Calculated properties

At the HSE06@PBE level, a (11-20)-oriented Mg₂AsI surface (space group #160) (8.9 Å film) shows an ionization potential of 5.55 eV.

According to r2SCAN meta-GGA, AlIn3Ga2Sb6 (space group P1) has a hole mass (harmonic mean over directions) of 0.075 m_e and an energy of mixing from In2GaSb3 and Al2GaSb3 in the Cc structure of 2.852 meV/atom.

At the DFT (PBEsol) level, PdAuSn₈ (space group #21) (remark: without LO-TO splitting) shows a top optical phonon of 161 cm⁻¹.

According to DFT-LDA, a sheet of alpha-SnO (space group P4/nmm) (1 layer) has a cleavage energy of 0.59 J/m².

According to PBE+D4, a (11-20)-oriented Ga₂AlAs₃ surface (space group #156) (4.1 Å film) (remark: doubtful: it includes the strain energy of another functional's geometry) has a surface energy of 0.74 J/m².

According to DFT-LDA, a (010)-oriented ordered Ta₀.₂₅Nb₀.₇₅O₂ surface (space group #65) (7.0 Å film) has a density of states within about 0.2 eV of the Fermi level of 0.550 states/eV per atom.

At the r2SCAN meta-GGA level, ScNbC₂ (space group #166) shows an energy of formation of -0.81 eV per atom.

At the DFT (PBE) level, Al₂B₃N₅ (space group #5) (remark: doubtful: it includes the strain energy of another functional's geometry) shows an energy of formation of -1.04 eV per atom.

According to DFT (PBE), a V_Ga⁰ center in gallium arsenide (space group #164) (36-atom cell) has a density of states within about 0.4 eV of the Fermi level of 0.516 states/eV per atom.

Experiment gives undoped MgSiAs2 (I-42d) a band gap of 1.83 eV. According to HSEsol, a Mg_Si⁰ center in chalcopyrite magnesium silicon arsenide (32-atom cell) (remark: doubtful: the moment doesn't fit the electron count, so bands are partly filled on this k-mesh) has a calculated widest gap near the Fermi level of 1.498 eV, a calculated gap between filled and empty levels of 0.000 eV, a net spin moment of the cell of 1.698 μB and a largest spin moment on one atom of 0.145 μB.

According to DFT (PBE), a (001)-oriented KMnS₂ surface (space group #15) (4.9 Å film) has a surface energy of 0.27 J/m².

According to r2SCAN meta-GGA, F substituting for O (site 1 of 2) in Ti3O (space group P-31c) (1 in 12) has a lattice constant a of 5.136 Å, a lattice constant c of 9.497 Å, a mean distance from the doped site to its 6 nearest neighbours of 2.195 Å and a change in volume per atom of 0.428 %.

According to r2SCAN+D3(BJ), a Fᵢ⁰ center in fluorite-type strontium fluoride (24-atom cell) has a net spin moment of the cell of 1 μB and a largest spin moment on one atom of 0.351 μB.

At the optB88-vdW level, a (010)-oriented ordered Hf₀.₅Ti₀.₅O₂ surface (space group #11) (5.8 Å film) shows an ionization potential of 7.84 eV.

At the RPBE level, a Fe_Cu center in a sheet of CuC₂N₂S₂ (1 in 5) (remark: not the ground state) shows a density of states within about 0.4 eV of the Fermi level of 0.320 states/eV per atom, a spin polarisation near the Fermi level of -27.97 %, a net spin moment of the cell of 1.958 μB and a largest spin moment on one atom of 0.874 μB.

At the r2SCAN meta-GGA level, the (001) surface of ZnSnO3 (space group C2/m) (11.8 Å film) shows an electron affinity of 5.79 eV.